First-principles data

β-trisilicon tetranitride, initialized in the P63 phase by LAK => cell volume per atom 10 Å³/atom [measured: volume 10.42 Å³/atom (diffraction)]
AlGa3O6 (Cm), -0.75% biaxial strain in the (001) plane by PBEsol => cell volume per atom 10 Å³/atom
GaIn₃P₄ (Cm), uniaxial [001] strain of +1% by PBEsol => cell volume per atom 24 Å³/atom
Ni₉Fe₂Mn (P4/mmm) by PET-OMat-S (machine-learned potential) => cell volume per atom 11 Å³/atom
demicheleite-(Cl) (BiSCl) (Pnma) by SevenNet-l3i5+D3(BJ) (machine-learned potential) => cell volume per atom 25 Å³/atom [measured: volume 25.79 Å³/atom (diffraction)]
Ga3AlP4 (R3m), at 4.5 GPa by PET-OMat-S (machine-learned potential) => cell volume per atom 20 Å³/atom
Cu₂Ni₃Co₃ (Pmm2), +1% biaxial strain parallel to (100) by PET-OMat-S (machine-learned potential) => cell volume per atom 11 Å³/atom
Ni₂LuSrO₅ (Pmma) by PBE+U => cell volume per atom 12 Å³/atom
orthorhombic tridymite (silicon dioxide) (C222₁), uniaxial [100] strain of -0.75% by PET-MAD-S 1.6 (machine-learned potential) => cell volume per atom 15 Å³/atom [measured: unstrained SiO2 (C2221): volume 15.08 Å³/atom (diffraction)]
GaBNP (P6̄m2) by r2SCAN+D3(BJ) => cell volume per atom 15 Å³/atom
Ni₂Ta (I4/mmm) by EAM (force field) (remark: doubtful: it relaxed to a cell whose proportions differ from the given one's by over 8%) => cell volume per atom 13 Å³/atom [measured: volume 13.11 Å³/atom (diffraction)]
Ni₃CoSi₈ (Pmmm) by PBE => cell volume per atom 13 Å³/atom
Li8GeO6 (P63cm) by PBEsol => cell volume per atom 9 Å³/atom [measured: volume 9.37 Å³/atom (diffraction)]
CoSr₂F₆ (Cmce) by PBE+U => cell volume per atom 16 Å³/atom
RhGdBa₃O₆ (R3̄c) by PBE+U => cell volume per atom 17 Å³/atom
BiFe₂KAs (I4mm), +0.75% biaxial strain parallel to (100) by WC => cell volume per atom 21 Å³/atom